How well do first-principles methods describe TlReO4 (P21/c)?

Volume
- calculated, r2SCAN meta-GGA: 18.06 Å³/atom
- experiment: 18.22 Å³/atom (diffraction)